Computed values

Compound; Space group; Case; observed; Functional; Computed band gap [eV]
RbKSc2As2O; I4mm, no. 107; (100) facet, 4.3 Å thick film; -; r²SCAN; 1.1
MgPtNiAl; F-43m, no. 216; (110) facet, 17.0 Å thick film; -; HSE06; 0.0
Sr2LaMg3Pd6Hg3; F222, no. 22; -; -; HSE06; 0.0
Y3Rh2Sn; P4/mmm, no. 123; -; -; HSE06; 0.0
SrBi2HfS5O; P1, no. 1; -; -; HSE06; 2.6
ZrSe2; R-3m; sheet, 4 layers; ZrSe2 (P-3m1): band gap = 1.1 eV (film, doped, 1 layer, 300 K, ARPES); HSE06+D3; 1.0
ScSbO4; P2_1/c, no. 14; -; -; M06-HF; 11.7
Hf4FeGa; P4/mcc; (101) surface, 8.3 Å film; -; HSE06; 0.0
Pb7S2Se2Te3; P-1, no. 2; -; -; HISS+SOC; 0.2
ε-dititanium nitride; -; (110) facet, 10.4 Å thick film; -; r²SCAN; 0.0
CrAlF6; R-3, no. 148; (11-20) facet, 12.4 Å thick film; -; PBEsol; 1.0
Li2RaSnSe4; I-42m; -; -; r²SCAN; 2.2